We ran r2SCAN meta-GGA on SrPdIn3Ga (Cm) (-0.5% uniaxial strain along [010]) and found that its a is 16.95 angstrom, its b lattice parameter is 4.521 angstrom, its c is 7.327 angstrom, its volumetric mass density is 7.194 g cm⁻³, its mean nearest-neighbour distance is 2.818 angstrom and its shortest Pd–X distance (X in the first shell) is 2.530 angstrom.
When Sn2GeS6 (R-3) is calculated with r2SCAN+rVV10, the a is 6.201 angstrom, the c is 17.76 angstrom, the volumetric mass density is 4.231 g cm⁻³, the mean nearest-neighbour distance is 2.459 angstrom, the shortest Ge–X distance (X in the first shell) is 2.430 angstrom and the longest Ge–neighbour distance in the first coordination sphere is 2.430 angstrom.
When C16H11N3 (P-1) (at 3 GPa) is calculated with HSE06+D3, the a is 8.122 angstrom, the b lattice parameter is 8.199 angstrom, the c is 8.518 angstrom, the volumetric mass density is 1.625 g cm⁻³, the mean nearest-neighbour distance is 1.156 angstrom and the shortest H–X distance (X in the first shell) is 1.075 angstrom.
We ran r2SCAN+D3(BJ) on Hf2NbSe2Te4 (P3m1) (+1.5% biaxial strain in the (0001) plane) and found that its a is 3.843 angstrom, its c is 19.68 angstrom, its volumetric mass density is 7.378 g cm⁻³, its mean nearest-neighbour distance is 2.788 angstrom, its shortest Hf–X distance (X in the first shell) is 2.685 angstrom and its longest Hf–neighbour distance in the first coordination sphere is 2.854 angstrom.
When TiCoSi (Pnma) (+2% uniaxial strain along [100]) is calculated with r2SCAN meta-GGA, the a is 6.221 angstrom, the b lattice parameter is 3.675 angstrom, the c is 6.788 angstrom, the volumetric mass density is 5.773 g cm⁻³, the mean nearest-neighbour distance is 2.383 angstrom and the shortest Ti–X distance (X in the first shell) is 2.616 angstrom. In experiments on TiCoSi (Pnma), a = 6.1 Å (powder, Guinier X-ray diffraction, on the paper's own axes).
When PdNiSn4 (P4/mmm) (+2.25% uniaxial strain along [001]) is calculated with r2SCAN meta-GGA, the a is 4.444 angstrom, the c is 6.570 angstrom, the volumetric mass density is 8.190 g cm⁻³, the mean nearest-neighbour distance is 2.738 angstrom, the shortest Sn–X distance (X in the first shell) is 2.725 angstrom and the longest Sn–neighbour distance in the first coordination sphere is 3.417 angstrom.
When Mo2Re2S5TeSe2 (Pm) (+1.5% uniaxial strain along [100]) is calculated with r2SCAN+D3(BJ), the a is 5.671 angstrom, the b lattice parameter is 3.206 angstrom, the c is 12.85 angstrom, the volumetric mass density is 7.181 g cm⁻³, the mean nearest-neighbour distance is 2.425 angstrom and the shortest Mo–X distance (X in the first shell) is 2.384 angstrom.
We ran r2SCAN meta-GGA on NbRh (Pmma) and found that its a is 4.582 angstrom, its b lattice parameter is 2.808 angstrom, its c is 4.889 angstrom, its volumetric mass density is 10.34 g cm⁻³ and its mean nearest-neighbour distance is 2.741 angstrom. Measurements on it find a = 4.51, b = 2.813, c = 4.808 Å (diffraction, on the paper's own axes).
When Zr4NiGaN2 (P-6m2) (-1.5% biaxial strain in the (0001) plane) is calculated with r2SCAN meta-GGA, the a is 3.213 angstrom, the c is 13.63 angstrom, the volumetric mass density is 7.101 g cm⁻³, the mean nearest-neighbour distance is 2.401 angstrom, the shortest Ni–X distance (X in the first shell) is 2.699 angstrom and the longest Ni–neighbour distance in the first coordination sphere is 2.699 angstrom.
When CdGa4Bi4Se (R3m) is calculated with r2SCAN meta-GGA, the a is 4.474 angstrom, the c is 54.47 angstrom, the volumetric mass density is 6.891 g cm⁻³, the mean nearest-neighbour distance is 2.685 angstrom, the shortest Se–X distance (X in the first shell) is 2.464 angstrom and the longest Se–neighbour distance in the first coordination sphere is 2.741 angstrom.
When CsTl2NbS4 (I-42m) is calculated with HSE06 hybrid DFT, the a is 7.794 angstrom, the c is 8.531 angstrom, the volumetric mass density is 4.888 g cm⁻³ and the mean nearest-neighbour distance is 2.652 angstrom.
We ran r2SCAN meta-GGA on BaCaPb (Pnma) (-1% biaxial strain in the (100) plane) and found that its a is 9.008 angstrom, its b lattice parameter is 5.303 angstrom, its c is 9.645 angstrom, its volumetric mass density is 5.545 g cm⁻³, its mean nearest-neighbour distance is 3.374 angstrom and its shortest Ca–X distance (X in the first shell) is 3.254 angstrom.
When Sc5PSe4 (I4/m) (at 2 GPa) is calculated with r2SCAN meta-GGA, the a is 8.567 angstrom, the c is 5.391 angstrom, the volumetric mass density is 4.798 g cm⁻³, the mean nearest-neighbour distance is 2.609 angstrom, the shortest P–X distance (X in the first shell) is 2.515 angstrom and the longest P–neighbour distance in the first coordination sphere is 2.696 angstrom.
When FeAlO4 (I4_1md) is calculated with r2SCAN meta-GGA, the a is 6.173 angstrom, the c is 5.615 angstrom, the volumetric mass density is 4.558 g cm⁻³ and the mean nearest-neighbour distance is 1.819 angstrom.
We ran r2SCAN meta-GGA on PbSn4Se5 (C2/m) (-1.2% biaxial strain in the (001) plane) and found that its a is 14.02 angstrom, its b lattice parameter is 4.227 angstrom, its c is 10.58 angstrom, its volumetric mass density is 6.559 g cm⁻³, its mean nearest-neighbour distance is 2.991 angstrom and its shortest Pb–X distance (X in the first shell) is 3.051 angstrom.
We ran DFT (PBEsol) on CoMn (P3m1) and found that its a is 2.443 angstrom, its c is 7.883 angstrom, its volumetric mass density is 9.279 g cm⁻³, its mean nearest-neighbour distance is 2.413 angstrom, its shortest Mn–X distance (X in the first shell) is 2.397 angstrom and its longest Mn–neighbour distance in the first coordination sphere is 2.443 angstrom.
We ran rVV10 on WMo3SSe7 (P3m1) and found that its a is 3.337 angstrom, its c is 26.11 angstrom, its volumetric mass density is 6.970 g cm⁻³ and its mean nearest-neighbour distance is 2.549 angstrom.
When C6H9N3S2 (P2_1) (at 1 GPa) is calculated with rVV10, the a is 5.918 angstrom, the b lattice parameter is 6.905 angstrom, the c is 10.18 angstrom, the volumetric mass density is 1.496 g cm⁻³, the mean nearest-neighbour distance is 1.185 angstrom and the shortest C–X distance (X in the first shell) is 1.084 angstrom.
When CaIn2 (P6_3/mmc) (+3% biaxial strain in the (11-20) plane) is calculated with r2SCAN meta-GGA, the a is 4.995 angstrom, the c is 8.046 angstrom, the volumetric mass density is 5.277 g cm⁻³, the mean nearest-neighbour distance is 3.051 angstrom, the shortest Ca–X distance (X in the first shell) is 3.264 angstrom and the longest Ca–neighbour distance in the first coordination sphere is 4.024 angstrom. As measured, unstrained CaIn2 (CaIn2 type, P63/mmc) has a = 4.9, c = 7.75 Å.
When Sr4Te3 (R-3m) (-1.6% uniaxial strain along [1-100]) is calculated with r2SCAN meta-GGA, the a is 4.623 angstrom, the c is 46.21 angstrom, the volumetric mass density is 4.227 g cm⁻³, the mean nearest-neighbour distance is 3.318 angstrom, the shortest Sr–X distance (X in the first shell) is 3.311 angstrom and the longest Sr–neighbour distance in the first coordination sphere is 3.344 angstrom.
When CrTi2HfN4 (Cmmm) (-0.5% uniaxial strain along [010]) is calculated with DFT (PBEsol), the a is 5.923 angstrom, the b lattice parameter is 8.436 angstrom, the c is 3.051 angstrom, the volumetric mass density is 8.327 g cm⁻³, the mean nearest-neighbour distance is 2.091 angstrom and the shortest Ti–X distance (X in the first shell) is 2.110 angstrom.
When WMo (Cmm2) is calculated with r2SCAN meta-GGA, the a is 3.162 angstrom, the b lattice parameter is 4.480 angstrom, the c is 17.89 angstrom, the volumetric mass density is 14.66 g cm⁻³, the mean nearest-neighbour distance is 2.737 angstrom and the shortest W–X distance (X in the first shell) is 2.735 angstrom.
When Si2CGe (Cmm2) (+3% uniaxial strain along [001]) is calculated with r2SCAN meta-GGA, the a is 6.949 angstrom, the b lattice parameter is 13.94 angstrom, the c is 5.046 angstrom, the volumetric mass density is 3.827 g cm⁻³, the mean nearest-neighbour distance is 2.072 angstrom and the shortest C–X distance (X in the first shell) is 1.944 angstrom.
We ran r2SCAN meta-GGA on Pb6CdSTe6 (R3m) (+1% biaxial strain in the (0001) plane) and found that its a is 4.564 angstrom, its c is 76.55 angstrom, its volumetric mass density is 7.766 g cm⁻³, its mean nearest-neighbour distance is 3.177 angstrom, its shortest Cd–X distance (X in the first shell) is 3.096 angstrom and its longest Cd–neighbour distance in the first coordination sphere is 3.100 angstrom.
When Cu2CoSnS4 (Fmm2) (-3% uniaxial strain along [010]) is calculated with DFT (PBEsol), the a is 7.532 angstrom, the b lattice parameter is 7.334 angstrom, the c is 10.68 angstrom, the volumetric mass density is 4.875 g cm⁻³, the mean nearest-neighbour distance is 2.245 angstrom and the shortest S–X distance (X in the first shell) is 2.198 angstrom. In the lab, unstrained Cu2CoSnS4 (tetragonal, I-42m) shows a density of 4.56 g/cm³ (calculated from lattice parameters, X-ray).
We ran HSE06+D3 on CO2 (R-3c) (at 2 GPa) and found that its a is 9.537 angstrom, its c is 11.77 angstrom, its volumetric mass density is 1.891 g cm⁻³, its mean nearest-neighbour distance is 1.161 angstrom, its shortest C–X distance (X in the first shell) is 1.161 angstrom and its longest C–neighbour distance in the first coordination sphere is 1.161 angstrom. Experimentally, CO2 (dry ice, Pa-3) at ambient pressure has a density of 1560 kg/m³.
When alpha-MoO3 (Pnma) (+2.4% biaxial strain in the (010) plane) is calculated with r2SCAN+rVV10, the a is 14.01 angstrom, the b lattice parameter is 3.661 angstrom, the c is 3.997 angstrom, the volumetric mass density is 4.665 g cm⁻³, the mean nearest-neighbour distance is 1.757 angstrom and the shortest O–X distance (X in the first shell) is 1.675 angstrom. In experiments on MoO3 (Pnma), a = 13.853, b = 3.696, c = 3.961 Å (293 K, diffraction, on the paper's own axes). In experiments on unstrained MoO3 (orthorhombic, Pnma), the density is 4.71 g/cm³.
We ran r2SCAN+rVV10 on SnPtSe4 (C2/m) and found that its a is 11.83 angstrom, its b lattice parameter is 3.780 angstrom, its c is 6.517 angstrom, its volumetric mass density is 7.308 g cm⁻³, its mean nearest-neighbour distance is 2.552 angstrom and its conventional unit cell angle β is 100.8 degrees.
We ran r2SCAN meta-GGA on TiCo4Al3 (I4/mmm) (at 12 GPa) and found that its a is 3.966 angstrom, its c is 11.27 angstrom, its volumetric mass density is 6.827 g cm⁻³, its mean nearest-neighbour distance is 2.419 angstrom, its shortest Co–X distance (X in the first shell) is 2.412 angstrom and its longest Co–neighbour distance in the first coordination sphere is 2.442 angstrom.
When Sr2Ni6Sn (C2/m) (+0.5% uniaxial strain along [100]) is calculated with r2SCAN meta-GGA, the a is 9.595 angstrom, the b lattice parameter is 5.565 angstrom, the c is 5.860 angstrom, the volumetric mass density is 7.096 g cm⁻³, the mean nearest-neighbour distance is 2.521 angstrom and the shortest Ni–X distance (X in the first shell) is 2.347 angstrom.
When Cr2C (Fddd) is calculated with r2SCAN meta-GGA, the a is 4.093 angstrom, the b lattice parameter is 7.360 angstrom, the c is 14.02 angstrom, the volumetric mass density is 7.298 g cm⁻³, the mean nearest-neighbour distance is 2.115 angstrom and the shortest C–X distance (X in the first shell) is 2.106 angstrom.
We ran HSE06+D3 on C7H6N2 (P2_1) and found that its a is 7.522 angstrom, its b lattice parameter is 5.722 angstrom, its c is 7.650 angstrom, its volumetric mass density is 1.369 g cm⁻³, its mean nearest-neighbour distance is 1.130 angstrom and its conventional unit cell angle β is 119.5 degrees.